Calculated properties

Ge2 Sr1 Zn2 [No. 139], at p = 1.5 GPa by BLYP -> theoretical bandgap 0.0 eV; vs observed: Ge2 Sr1 Zn2 (I4/mmm) at ambient pressure: band gap 0 eV (metallic, no gap)
Hf1 S5 Se1 Sn2, nanosheet, under an in-plane biaxial strain of +1.5% by optB88-vdW -> theoretical bandgap 0.8 eV
bcc Mo by revPBE -> DOS near E$_{F}$ (about ±0.2 eV) 0.632 states/eV per atom, mean Fermi speed 7.805 10⁵ m/s, polarization-averaged intraband plasma energy 8.503 eV, directionally averaged resistivity–mean free path product 6.136 10⁻¹⁶ Ω m²; vs observed: plasma energy 7.5 eV; Mo (Im-3m): product of resistivity and mean free path 6.2 10⁻¹⁶ Ω m² (film, 295 K, by Fuchs' model, Fuchs-Sondheimer fit of resistivity against thickness)
Cd2 Cl6 Zn1 [No. 164], uniaxially strained by +4.5% along [11$\bar{2}$0] by r2SCAN+D3(BJ) (remark: doubtful) -> hole eff. mass (directional harmonic avg.) 1.361 m_e